Calculated properties

| crystal | space group | case | method | remark | result | experimental value |
|---|---|---|---|---|---|---|
| AgPd5Ca6 | Cmmm | (010) facet, thickness t = 22.3 Å | DFT-LDA | doubtful | density of states within about 0.2 eV of the Fermi level 0.302 states/eV per atom | - |
| AlInPSb | P21/m | neutral P-on-Sb antisite, supercell of 32 atoms | MS0 | - | density of states within about 0.4 eV of the Fermi level 0.261 states/eV per atom | - |
| Sc2Se3 | R-3 | substitutional Sn impurity at the Sc site (site 3 of 3), 1 of 16 replaced | DFT (PBEsol) | doubtful | net spin moment of the cell 0.483 μB; largest spin moment on one atom 0.078 μB | - |
| L10 IrV | P4/mmm | substitutional Zn impurity at the vanadium site, 1 of 16 replaced | r²SCAN+SOC | - | density of states within about 0.4 eV of the Fermi level 1.020 states/eV per atom | - |
| AmI2 | P21/c | (001) surface, 15.2 Å film | MVS | - | magnetic moment 2.33 μB per atom | - |
| Nb2O5 | P-1 | substitutional Ga impurity at the Nb site, 1 of 8 replaced | DFT (PBEsol) | doubtful: it relaxed to a cell whose proportions differ from the given one's by over 8% | substitution energy 7.11 eV | - |
| VTi | P4/nmm | (001) facet, thickness t = 19.3 Å | hybrid DFT (HSE06) | - | density of states within about 0.2 eV of the Fermi level 1.125 states/eV per atom | - |
| cubic MgO2 | - | substitutional Zr impurity at the Mg site, 1 of 8 replaced | hybrid DFT (HSE06) | - | calculated widest gap near the Fermi level 3.957 eV; calculated gap between filled and empty levels 3.957 eV | MgO2 (Pa-3): optical gap = 4.41 eV (nanostructure, UV-Vis absorption) |
| GaMnTiC | P-6m2 | - | DFT (r2SCAN) | - | density of states within about 0.4 eV of the Fermi level 0.603 states/eV per atom; largest spin moment on one atom 2.288 μB | - |
| Mo2V3Nb2 | R-3m | - | DFT (r2SCAN) | - | density of states within about 0.2 eV of the Fermi level 1.171 states/eV per atom | - |
| BiIn2IrO8 | Cmmm | (010) facet, thickness t = 6.9 Å | DFT (r2SCAN) | not the ground state | largest spin moment on one atom 0.899 μB | - |
| Sc4N2Se3 | C2/m | neutral missing Sc atom (3-fold site), supercell of 27 atoms | hybrid DFT (HSE06) | doubtful | calculated widest gap near the Fermi level 0.550 eV | - |
| MgPd6Zn5 | Cmmm | - | vdW-DF3-opt1 | - | density of states within about 0.4 eV of the Fermi level 0.266 states/eV per atom | - |
| Al2Cu4Ni | R3m | (11-20) facet, thickness t = 6.6 Å | hybrid DFT (HSE06) | - | density of states within about 0.2 eV of the Fermi level 0.264 states/eV per atom | - |
| CuRhCa3 | Pmmn | (001) facet, thickness t = 6.5 Å | DFT (r2SCAN) | doubtful | density of states within about 0.2 eV of the Fermi level 0.295 states/eV per atom | - |
| MoNb2Ti4 | P-1 | - | DFT (PBEsol) | - | elastic Debye temperature 298.9 K | - |
| Al3PtY3Si2 | P-62m | neutral Y self-interstitial, relative to the pure elements, supercell of 27 atoms | DFT (r2SCAN) | - | formation energy 6.13 eV | - |
| Ir2TiScLa | I-4m2 | (100) facet, thickness t = 4.3 Å | DFT (PBEsol) | - | surface energy 1.39 J/m² | - |
| AuCsS | Cmcm | substitutional As impurity at the S site, 1 of 8 replaced | DFT (PBEsol) | - | net spin moment of the cell 1 μB; largest spin moment on one atom 0.299 μB | - |
| Ag2LaCa2Ge2 | - | (11-20) film, thickness t ≈ 11 Å (ordered-cell indices), Au substitution at the outermost Ag sites | mBEEF | - | density of states within about 0.2 eV of the Fermi level 0.456 states/eV per atom | - |
| PtRu | P4/nmm | (110) facet, thickness t = 5.7 Å | BEEF-vdW | doubtful: it includes the strain energy of another functional's geometry | surface energy 2.42 J/m² | - |
| YB6 | Pm-3m | (110) surface, 14.4 Å film | hybrid DFT (HSE06) | doubtful: it includes the strain energy of another functional's geometry | surface energy 2.95 J/m² | - |
| Hf2Ba3O7 | I4/mmm | substitutional Sr impurity at the Ba site (9-fold site), 1 of 6 replaced | DFT (r2SCAN) | - | lattice constant a 4.152 Å; lattice constant c 21.60 Å; mean distance from the doped site to its 9 nearest neighbours 2.829 Å; change in volume per atom -1.232 % | - |
| Ag6La2Ca | P6/mmm | neutral Ag self-interstitial, supercell of 27 atoms | optB88-vdW | - | density of states within about 0.4 eV of the Fermi level 0.654 states/eV per atom | - |